First-principles data

Q: What does DFT-PBE give for ordered Ge0.3Si0.7 (R3m)?
A: The lattice constant a is 3.920 Å and the lattice constant c is 47.99 Å.

Q: What does DFT-PBEsol give for a P substitutional on N (site 4 of 4) in HfZr4CN4 (R3m) (doped with 8.33% phosphorus)?
A: The lattice constant a is 3.263 Å, the lattice constant c is 40.00 Å, the mean distance from the doped site to its 6 nearest neighbours is 2.469 Å and the change in volume per atom is 3.282 %.

Task: estimate the DFT-PBE result for In3GaP2As2 (P-4m2).
Answer: lattice constant a 4.208 Å and lattice constant c 11.92 Å

Task: estimate the DFT-PBE result for rhombohedral double perovskite Ba2BiTaO6.
Answer: lattice constant a 6.154 Å and lattice constant c 14.87 Å

Measurements on K2WCl6 (Fm-3m) find a = 9.88 Å (K2PtCl6 type).
Task: estimate the DFT-r2SCAN result for K2WCl6 (Fm-3m).
Answer: lattice constant a 9.774 Å, density 3.377 g/cm³, mean distance to the nearest neighbour 2.610 Å and mean distance from Cl to its nearest neighbour 2.369 Å

Task: estimate the DFT-PBEsol result for Se substituting for N (site 2 of 2) in delta-MoN (P63mc) (4.17% Se).
Answer: lattice constant a 5.736 Å, lattice constant c 5.661 Å, mean distance from the doped site to its 6 nearest neighbours 2.367 Å and change in volume per atom 2.806 %

Q: What does DFT-r2SCAN give for Al4Zr2C5 (R-3m)?
A: The lattice constant a is 3.341 Å and the lattice constant c is 41.00 Å.

Task: estimate the PBE+D3(BJ) result for LuTlAsCl (R3m).
Answer: lattice constant a 4.006 Å, lattice constant c 24.21 Å, density 7.253 g/cm³, mean distance to the nearest neighbour 2.822 Å and mean spacing of the layers 8.069 Å

Q: What does rVV10 give for ordered GeS0.5Se0.25Te0.25 (Pm)?
A: The lattice constant a is 4.590 Å, the lattice constant b is 3.921 Å and the lattice constant c is 11.16 Å.

Q: What does DFT-PBEsol give for CuSrH3 (Pm-3m)?
A: The lattice constant a is 3.706 Å.

When unstrained NaS (P63/mmc) is measured, a = 4.494, c = 10.228 Å (X-ray rotation and powder photographs).
Task: estimate the DFT-PBEsol result for β-NaS (P63/mmc) (under +1% of biaxial strain in the (0001) plane).
Answer: lattice constant a 4.500 Å and lattice constant c 9.995 Å

Q: What does DFT-PBEsol give for Au3Mg2 (P-3m1)?
A: The lattice constant a is 4.491 Å and the lattice constant c is 5.607 Å.

Task: estimate the DFT-PBE result for ZnSnO3 (C2/m).
Answer: lattice constant a 11.42 Å, lattice constant b 3.250 Å, lattice constant c 8.441 Å, density 5.428 g/cm³, mean distance to the nearest neighbour 2.003 Å and β of the conventional cell 115.0 °

Task: estimate the DFT-PBE result for CoAl2 (P-3m1).
Answer: lattice constant a 2.749 Å and lattice constant c 12.96 Å

Q: What does DFT-PBEsol give for a Co substitutional on Ni in PdNiGe (P4/nmm) (doped with 25% cobalt)?
A: The lattice constant a is 3.573 Å, the lattice constant c is 6.231 Å, the mean distance from the doped site to its 8 nearest neighbours is 2.416 Å and the change in volume per atom is -0.225 %.

Task: estimate the DFT-PBEsol result for Cs2Rb (Fmmm).
Answer: lattice constant a 7.053 Å, lattice constant b 7.548 Å and lattice constant c 22.54 Å

Q: What does DFT-PBE give for a S substitutional on N (site 1 of 6) in In2AlN3 (P3m1) (1 of 18 replaced)?
A: The lattice constant a is 3.462 Å, the lattice constant c is 17.02 Å, the mean distance from the doped site to its 4 nearest neighbours is 2.478 Å and the change in volume per atom is 3.689 %.

Q: What does DFT-PBEsol give for a nanosheet of Bi2Se3?
A: The lattice constant a is 4.110 Å and the height between the outermost atoms is 6.979 Å.

Q: What does DFT-r2SCAN give for a Si substitutional on Al in B2 RuAl (1 of 16 replaced)?
A: The lattice constant a is 2.977 Å, the mean distance from the doped site to its 8 nearest neighbours is 2.526 Å and the change in volume per atom is -0.564 %.

Q: What does DFT-PBEsol give for HfTiN (Cmmm)?
A: The lattice constant a is 6.951 Å, the lattice constant b is 7.488 Å, the lattice constant c is 3.121 Å, the density is 9.828 g/cm³, the mean distance to the nearest neighbour is 2.119 Å and the shortest distance between two atoms is 2.085 Å.

Task: estimate the DFT-PBEsol result for Fe2VN3 (P3m1).
Answer: lattice constant a 2.993 Å, lattice constant c 7.397 Å, density 5.921 g/cm³, mean distance to the nearest neighbour 1.825 Å and shortest distance between two atoms 1.792 Å

In experiments on La2Al2I (P63/mmc), a = 4.372, c = 17.605 Å (diffraction).
Task: estimate the DFT-r2SCAN result for La2Al2I (P63/mmc).
Answer: lattice constant a 4.398 Å and lattice constant c 17.80 Å

Experimentally, Bi2OS2 (P4/nmm) has a = 3.961, c = 13.808 Å (powder XRD).
Task: estimate the r2SCAN+D3(BJ) result for Bi2OS2 (P4/nmm).
Answer: lattice constant a 3.947 Å, lattice constant c 13.90 Å, density 7.639 g/cm³, mean distance to the nearest neighbour 2.498 Å and mean spacing of the layers 13.90 Å

Q: What does DFT-PBEsol give for Ti2CSi (Pmc21)?
A: The lattice constant a is 3.166 Å, the lattice constant b is 4.684 Å, the lattice constant c is 6.261 Å, the density is 4.859 g/cm³, the mean distance to the nearest neighbour is 2.186 Å and the shortest distance between two atoms is 2.036 Å.

Task: estimate the PBE+D3(BJ) result for a vanadium substitutional on Mo in ordered W0.5Mo0.5Se2 (P-3m1) (1 of 6 replaced).
Answer: lattice constant a 3.282 Å, lattice constant c 25.29 Å, mean distance from the doped site to its 6 nearest neighbours 2.479 Å and change in volume per atom -0.569 %

Task: estimate the DFT-r2SCAN result for a F substitutional on O (site 3 of 6) in CuZnO2 (P3m1) (1 of 18 replaced).
Answer: lattice constant a 3.206 Å, lattice constant c 15.80 Å, mean distance from the doped site to its 4 nearest neighbours 2.211 Å and change in volume per atom 1.768 %

Q: What does DFT-PBEsol give for a N substitutional on O in MgO (1 of 16 replaced)?
A: The lattice constant a is 4.223 Å, the mean distance from the doped site to its 6 nearest neighbours is 2.127 Å and the change in volume per atom is 0.972 %.

Task: estimate the PBE+D3(BJ) result for an As substitutional on S (site 3 of 3) in ordered Hf0.5Zr0.5Se1.5S1.5 (Pm) (1 of 12 replaced).
Answer: lattice constant a 5.221 Å, lattice constant b 3.613 Å, lattice constant c 9.140 Å, mean distance from the doped site to its 4 nearest neighbours 2.843 Å and change in volume per atom -0.865 %

Task: estimate the DFT-PBEsol result for CsScBr3 (Pm-3m).
Answer: lattice constant a 5.355 Å, density 4.516 g/cm³, mean distance to the nearest neighbour 2.899 Å and mean distance from Br to its 2 nearest neighbours 2.677 Å

Task: estimate the DFT-PBE result for ZrTi2N3 (Immm).
Answer: lattice constant a 3.092 Å, lattice constant b 4.397 Å, lattice constant c 9.287 Å, density 6.023 g/cm³, mean distance to the nearest neighbour 2.143 Å and shortest distance between two atoms 2.115 Å

Q: What does DFT-PBEsol give for BaSeTe (Cc)?
A: The lattice constant a is 10.07 Å, the lattice constant b is 5.068 Å, the lattice constant c is 9.510 Å and the β of the conventional cell is 116.9 °.

Task: estimate the DFT-PBE result for AlVO4 (I-4m2).
Answer: lattice constant a 3.698 Å and lattice constant c 9.152 Å